[DFT-PBEsol] Cu2CdGeSeSTe2 (Cm, no. 8): lowest optical phonon at the zone centre (negative if imaginary) = 42.02 cm⁻¹
[DFT-PBEsol] intermetallic Ti3Cu (Immm, no. 71): volume = 15.1 Å³ per atom; vs experiment: Ti3Cu (P4/mmm): volume 15.53 Å³/atom (diffraction)
[DFT-PBEsol] magnesium bismuth arsenide Mg2Bi3As (C2, no. 5) (remark: doubtful: the gap is so narrow that the bands may be crossed or inverted): computed smallest direct gap = 0.122 eV
[DFT-r2SCAN] ScTeSe (P1, no. 1): density of states within about 0.4 eV of the Fermi level = 0.345 states/eV per atom, highest zone-centre vibration of the computed cell = 250.3 cm⁻¹, energy of mixing from ScTe2 and ScSe2 in the Immm structure = 29.52 meV/atom
[PET-OMat-S (machine-learned potential)] manganese cobalt germanide Mn2CoGe (F-43m, no. 216), (001)-plane biaxial strain: -3%: energy relative to the unstrained cell = 15.70 meV/atom, mean in-plane stress, positive in tension = -6.526 GPa
[DFT-r2SCAN] ordered Mg0.5Cd0.5S (P1, no. 1): volume = 23.3 Å³ per atom
[DFT-HSE06] Ga4As2BiP (I-4, no. 82): computed smallest direct gap = 0.707 eV
[rev-vdW-DF2] V4CrMo3 (Fmmm): density of states within about 0.2 eV of the Fermi level = 0.930 states/eV per atom
[DFT-PBEsol] In2Ga5P4As3 (Cm, no. 8) (remark: without LO-TO splitting): highest zone-center phonon = 360 cm⁻¹
[DFT (LDA)] Ca3PBr3 (Pm-3m, no. 221), -1% uniaxial strain parallel to [001]: computed smallest direct gap = 1.272 eV
[DFT-r2SCAN] Na6OTe2 (Fm-3m, no. 225) (remark: doubtful): hole mass (harmonic mean over directions) = 1.502 m_e
[MACE-MPA-0 (machine-learned potential)] ScVO4 (I41/amd), on the lattice of DyVO4 (remark: without LO-TO splitting): highest zone-center phonon = 817 cm⁻¹; vs experiment: unstrained ScVO4 (I41/amd): highest zone-centre phonon 914.2 cm⁻¹ (powder, Raman)
[GAM] copper silicide CuSi (Immm, no. 71): volume = 13.5 Å³ per atom
[DFT-PBEsol] cadmium lead selenide Cd3PbSe4 (Pmmm, no. 47): elastic Debye temperature = 228.5 K
[DFT-r2SCAN] intermetallic SrRh3Sn2 (P6mm, no. 183), using the CaRh3Sn2 cell parameters: density of states within about 0.2 eV of the Fermi level = 0.469 states/eV per atom, Drude plasma energy (mean over directions) = 4.642 eV, Drude plasma energy (in the basal plane) = 2.741 eV, Drude plasma energy (along c) = 7.043 eV, resistivity times mean free path, ρλ (mean over directions) = 14.88 10⁻¹⁶ Ω m², resistivity times mean free path, ρλ (in the basal plane) = 32.01 10⁻¹⁶ Ω m²
[HSE06+D3(BJ)] As2Sb2S3Te3 (R-3m): volume = 23.9 Å³ per atom
[rigid-ion Morse (force field)] ordered Sr0.8Ca0.2O (I4/m, no. 87): bulk modulus = 82 GPa
[DFT-PBEsol] yttrium gold zinc silicide Y2AuZnSi2 (P-6m2, no. 187): density = 6.972 g/cm³, mean distance to the nearest neighbour = 2.633 Å, lattice constant a = 4.156 Å, lattice constant c = 7.902 Å, mean distance from the Y site to its 12 nearest neighbours = 3.108 Å
[DFT-PBEsol] Lu6TeS12 (R-3, no. 148): formation energy = -1.56 eV per atom
[DFT-PBEsol] cinnabar-type mercury telluride, (11-20)-plane biaxial strain: +1% (remark: without LO-TO splitting): highest zone-center phonon = 164 cm⁻¹; vs experiment: HgTe (zinc blende, F-43m): highest zone-centre phonon 116 cm⁻¹ (film, 1.5 K, resonant Raman scattering)
[HSEsol] CaYCuAl (F-43m), on the lattice of CaYCuGa: computed band gap = 0.00 eV
[PET-OMat-S (machine-learned potential)] Ca6ZrSe8 (Fm-3m), +2.4% biaxial strain in the (111) plane: volume = 28.5 Å³ per atom
[WC] lanthanum gold germanide LaAu2Ge2 (I4/mmm, no. 139): volume = 20.6 Å³ per atom
[SG4] CaBiAsO6 (P312, no. 149): mean electronic relative permittivity = 4.244, long-wavelength refractive index (mean over directions) = 2.060, birefringence (extraordinary less ordinary index) = -0.351